Calculated properties

Formula  Symmetry  System  measured  Functional  Result
Sn2PtS5Se  P3m1, No. 156  -  -  rev-vdW-DF2  lattice constant a 3.675 Å; lattice constant c 16.82 Å
ordered PbS0.5Se0.5  R-3m, No. 166  substitutional phosphorus impurity at the sulfur site (PS), +1.5% biaxial strain in the (0001) plane (cubic {111}), 14.3% P substitution  -  DFT-PBEsol  lattice constant a 4.308 Å; lattice constant c 20.42 Å; mean distance from the doped site to its 6 nearest neighbours 2.896 Å; change in volume per atom -0.171 %
HgZn4Te5  I-4  Cd substituting for Hg, 1 in 4  -  DFT-PBEsol  lattice constant a 9.720 Å; lattice constant c 6.161 Å; mean distance from the doped site to its 4 nearest neighbours 2.797 Å; change in volume per atom -0.031 %
BeZnO2  P3m1, No. 156  substitutional antimony impurity at the zinc site (SbZn) (site 1 of 3), sublattice concentration 1/12  -  DFT-PBE  lattice constant a 2.968 Å; lattice constant c 15.32 Å; mean distance from the doped site to its 4 nearest neighbours 2.161 Å; change in volume per atom 1.270 %
ordered W0.75Mo0.25  Cmmm, No. 65  substitutional zirconium impurity at the tungsten site (ZrW) (site 4 of 4), 4.17% Zr-doped  -  DFT-PBEsol  lattice constant a 3.157 Å; lattice constant b 4.468 Å; lattice constant c 17.85 Å; mean distance from the doped site to its 8 nearest neighbours 2.755 Å; change in volume per atom 0.673 %
YSc2InN4  I4/mmm, No. 139  -  -  DFT-PBE  lattice constant a 4.692 Å; lattice constant c 9.304 Å
ordered AlSe0.5S0.5  P-6m2, No. 187  substitutional bromine impurity at the selenium site (BrSe), sublattice concentration 1/8  -  PBE+D3(BJ)  lattice constant a 3.628 Å; lattice constant c 16.06 Å; mean distance from the doped site to its 3 nearest neighbours 2.637 Å; change in volume per atom -0.339 %
YBi2O4Cl  P4/mmm, No. 123  -  a = 3.85, c = 8.884 Å (synchrotron powder XRD)  DFT-r2SCAN  lattice constant a 3.864 Å; lattice constant c 8.971 Å